{"formula": "CaAu5", "sg": "P6/mmm, #191", "xc": "DFT-PBEsol", "energy of formation [eV per atom]": -0.40}
{"formula": "MnFeSb", "sg": "P-62m, #189", "case": "using the MnFeAs cell parameters", "xc": "AM05", "density of states within about 0.2 eV of the Fermi level [states/eV per atom]": 0.813, "spin polarisation near the Fermi level [%]": -78.49, "largest spin moment on one atom [μB]": 2.737}
{"formula": "Mg3ZnO4", "sg": "R3m", "xc": "MACE-MPA-0+D3(BJ) (machine-learned potential)", "energy of formation [eV per atom]": -2.54}
{"formula": "ordered Hf0.4Zr0.6Se2", "sg": "C2/m, #12", "case": "+1.5% strain along [010], no Poisson relaxation", "xc": "DFT-PBE", "remark": "doubtful", "density of states within about 0.4 eV of the Fermi level [states/eV per atom]": 0.332}
{"formula": "MnNiF4", "sg": "Cmmm, #65", "case": "+2.25% equibiaxial strain in (100)", "xc": "DFT-HSE06", "remark": "doubtful: it includes the strain energy of another functional's geometry", "energy relative to the unstrained cell [meV/atom]": 1.966}
{"formula": "boron arsenide", "sg": "P6_3mc, #186", "case": "using the BP cell parameters", "lab value": "unstrained BAs (zinc blende, F-43m): highest zone-centre phonon 698 cm⁻¹ (single crystal, 294 K, Raman spectroscopy)", "xc": "DFT-PBEsol", "remark": "without LO-TO splitting", "top optical phonon [cm⁻¹]": 854}
{"formula": "RuVO3", "sg": "R3c, #161", "xc": "PBE+rVV10L", "remark": "not the ground state", "net moment [μB per atom]": 0.00}
{"formula": "RuPd2NiGe2", "sg": "P-4m2, #115", "xc": "LAK", "volume [Å³ per atom]": 15.3}